| Compound | Space group | Case | Functional | Mean atomic volume [Å^3/atom] | lab value |
|---|---|---|---|---|---|
| SnSi₂Ge₃ | P3m1 | (0001) biaxial strain, ε = -0.5% | DFT (PBEsol) | 23.5 | - |
| BiAlO₃ | R3m | (0001) biaxial strain, ε = -2.4% | revPBE | 11.4 | - |
| chalcopyrite lithium gallium ditelluride | - | - | DFT (r2SCAN) | 30.1 | - |
| SnSi₇C₈ | Cm | - | MACE-MPA-0+D3(BJ) (machine-learned potential) | 11.0 | - |
| Sc3Ta2N3O4 | I-4m2 | - | DFT (r2SCAN) | 12.4 | - |
| TaMoN₂ | P3̄m1 | - | PET-OMat-S (machine-learned potential) | 10.5 | - |
| cadmium(II) telluride | P6₄22 | [0001] axis strained uniaxially by -1% | PET-MAD-S 1.6 (machine-learned potential) | 31.3 | unstrained CdTe (F-43m): volume 34.01 Å³/atom (diffraction) |
| Co₂PtPd₅ | P4/mmm | - | PET-OMat-S (machine-learned potential) | 14.4 | - |
| niobium(IV) oxide | I4₁/amd | (001) biaxial strain, ε = +3% | PET-OMat-S (machine-learned potential) | 13.0 | unstrained NbO2 (I41/a): volume 11.68 Å³/atom (diffraction) |
| AgIn | P3m1 | - | DFT (PBEsol) | 20.3 | - |
| GeHf₂O₆ | C222 | (100) biaxial strain, ε = -1% | CHGNet 0.3.0 (machine-learned potential) | 21.8 | - |
| MgCu3O4 | Cm | at 5 GPa | MACE-MPA-0 (machine-learned potential) | 11.4 | - |
| Cr6IrPd | P-6m2 | - | DFT (PBE) | 12.6 | - |
| tungsten triselenide | P6/mmm | - | PET-OMAD-S (machine-learned potential) | 31.4 | - |
| CoRuNi₂Ge₄ | Pm | - | MACE-MPA-0 (machine-learned potential) | 14.0 | - |
| Mg₂ZnO₃ | P6̄m2 | [11̄00] axis strained uniaxially by +1.2% | DFT (PBEsol) | 11.3 | - |
| sodalite-type magnesium monoxide | - | (001) biaxial strain, ε = -1% | rigid-ion Morse (force field) | 14.8 | unstrained MgO (Fm-3m): volume 9.34 Å³/atom (diffraction) |
| In8WSSe6 | P3m1 | - | rVV10 | 29.4 | - |
| CaMgTe₄ | P2₁/c | - | DFT (PBE) | 33.0 | - |
| Ti₇NbN₈ | C2/m | - | SevenNet-l3i5 (machine-learned potential) | 9.8 | - |
| In2PAs | P-4m2 | - | DFT-LDA | 25.9 | - |
| CaBe₂Ge₂ | P4/nmm | - | DFT (r2SCAN) | 15.8 | volume 16.03 Å³/atom (diffraction) |
| Ga₄NAs₃ | I4̄2m | - | DFT-LDA | 19.0 | - |
| Li₂MgMn₃O₈ | R3̄m | [0001] axis strained uniaxially by -1.2% | PET-OMat-S (machine-learned potential) | 10.2 | - |